Simulation summary

We ran HSE03 on a 2D form of Ge2 S4 Se3 Sn2 Te1 (strained -1.6% along both in-plane axes) (remark: doubtful: the step to a band edge, which was taken from another method's bands, may not hold here) and found that its calculated band gap is 0.00 eV.
When Al4 S1 Se1 Te2 in P3m1 (at 1 GPa) is calculated with PBE+D3(BJ), the calculated band gap is 0.79 eV.
When Mo1 Se4 Te4 W3 in Pmm2 (under uniaxial strain of -1% in the [001] direction) is calculated with LDA, the calculated band gap is 0.65 eV.
We ran HSE06@PBE on O6 Pb1 Sr2 Zr1 in Fm3̄m and found that its calculated band gap is 4.47 eV.
When Cd1 Hg1 Mg1 Se3 in P3m1 is calculated with HSE06, the calculated band gap is 1.15 eV.
When pyrite-type SnO₂ in Pa3̄ is calculated with HSE06, the calculated band gap is 2.00 eV. When SnO2 (rutile, P42/mnm) is measured, the band gap is 3.7 eV (0 K).
We ran TPSS on Hf1 Ir1 Mo2 O8 in C2/m and found that its calculated band gap is 0.00 eV.
When zabuyelite (Li2CO3) in C2/c is calculated with rev-vdW-DF2, the calculated band gap is 5.01 eV. When it is measured, the optical gap is 7.5 eV (roughly, between 7.1 and 7.6 eV by the onset's assumed shape, at 295 K, by reflection electron energy loss spectroscopy).